Calculated properties

Experimentally, Mn2SiO4 (Pnma) has a = 10.596, b = 6.257, c = 4.902 Å (diffraction, on the paper's own axes). According to vdW-DF3-opt2, Mn2SiO4 (manganese(II) orthosilicate) [Pnma] has a unit cell dimension a of 10.488 Å, a b lattice parameter of 6.243 Å and a c of 4.903 Å.
As measured, CdCl2 (R-3m) has a band gap of 6.4 eV (single crystal, near-normal-incidence reflectance). At the r²SCAN with spin-orbit coupling level, CdCl2 (cadmium(II) chloride) [R-3m] (r2SCAN+rVV10 optimized structure) shows a calculated E_gap of 4.15 eV.
According to revPBE+D3, LaVO4 (lanthanum vanadate) [P21/c] (remark: the highest of several in any direction) has an ωLO(q → 0) of 915 cm⁻¹.
As measured, ScCl3 (R-3) has a = 6.39, c = 17.82 Å (DO5). According to r²SCAN0, ScCl3 (scandium(III) chloride) [R-3] has a unit cell dimension a of 6.408 Å and a c of 18.423 Å.